Simulation summary

With HSEsol, we obtain for Na₂CdAl₂Te₅ (space group C2, no. 5) a volume per atom of 33.7 Å^3/atom.

With GGA-PBEsol, we obtain for sodium scandium tetrafluoride (space group P3, no. 143) a density ρ of 3.78 g cm⁻³.

With r2SCAN+U+rVV10, we obtain for Mn2Si2O7 (space group C2/m) a largest atomic magnetic moment of 3.30 μB, a magnetization of 0.00 T and a magnetic energy difference ΔE = E_other − EFM (lowest-energy other order) of -9.5 meV per magnetic atom.

With r2SCAN+U, we obtain for Ca₂TaMoO₆ (space group P2₁/m, no. 11) a volume per atom of 12.3 Å^3/atom.

Calculations on Sr₂Pd₉Al₈ (space group R3̄m, no. 166) with GGA-PBE yield a ΔEf of -0.75 eV per atom.

Calculations on strontium perchlorate (space group C2/m, no. 12) with HSE06 hybrid DFT yield a calculated minimum direct band gap of 7.63 eV.

Calculations on RbNaIrO₄ (space group P1̄, no. 2) (transition: Néel) with r2SCAN fit to orders, mean field yield a molecular-field Néel point (fit to ordered spin states) of 615 K.

Calculations on Ba₂Ca₂Sb₂O (space group I4/mmm, no. 139) with r2SCAN+rVV10 yield a G of 30 GPa and a Young's modulus E of 73 GPa.

Calculations on UPt₂Sn₂ (space group P4/nmm, no. 129) with r2SCAN meta-GGA yield a volume per atom of 22.3 Å^3/atom.

Calculations on CaAlTaO5 (space group C2/c) with r2SCAN meta-GGA yield a G of 47.2 GPa and a Young's modulus E of 125 GPa.

Calculations on Sm₃Ni₅Zn (space group P3̄m1, no. 164) with GGA-PBE yield a G of 34 GPa and a Young's modulus E of 93 GPa.

With HSE06 hybrid DFT, we obtain for Cs₂PaTaO₆ (space group Fm3̄m, no. 225) a calculated bandgap of 4.44 eV.

With r2SCAN meta-GGA, we obtain for Rb₈LaFe (space group Fmmm, no. 69) a largest atomic magnetic moment of 3.04 μB and a magnitude of the spin polarization at the Fermi level of 2 %.

With r2SCAN meta-GGA, we obtain for Mn₂Co₄AlSi (space group P4/mmm, no. 123) a total magnetic moment per atom of 1.13 μB/atom.

With HSE06 hybrid DFT, we obtain for Tl₂Be₃S₄ (space group Ibam, no. 72) a calculated minimum direct band gap of 1.82 eV.

Calculations on LaNi₂AsN (space group Cmcm, no. 63) with r2SCAN meta-GGA yield a total magnetic moment per atom of 0.00 μB/atom.

Calculations on TlFe(SO₄)₂ (space group P3̄, no. 147) with HSE06 hybrid DFT yield a calculated bandgap of 3.32 eV.

Calculations on CeScPaO6 (space group Imm2) (no spin) with r2SCAN meta-GGA yield a G of 77 GPa and a Young's modulus E of 206 GPa.

Calculations on BaOs2O6 (space group P-31m) with HSE06 hybrid DFT yield a volume per atom of 15.2 Å^3/atom.

Calculations on yttrium oxyhydroxide (space group Pmn2₁, no. 31) with r2SCAN+rVV10 yield a volume per atom of 11.4 Å^3/atom.

Calculations on magnesium silicide (space group Fm3̄m, no. 225) with HSEsol yield a calculated bandgap of 0.50 eV. As measured, Mg2Si (Fm-3m) has a band gap of 0.77 eV (extrapolated to 0 K).

Calculations on CrV₃AsSe₃ (space group P3m1, no. 156) with r2SCAN meta-GGA yield a ΔEf of -0.86 eV per atom.

With r2SCAN meta-GGA, we obtain for VW4GaB2 (space group I4/mcm) a total magnetic moment per atom of 0.00 μB/atom.

Calculations on Dy₄Ir₇Sn₆ (space group Im3̄m, no. 229) with r2SCAN meta-GGA yield a mean linear thermal expansion coefficient at 300 K within the full quasi-harmonic approximation (r2SCAN) of 9.4 ×10⁻⁶ K⁻¹ and a degree of cancellation of the positive thermal expansivity contribution by negative-γ phonon modes at T = 300 K (r2SCAN meta-GGA) of 0.0 %.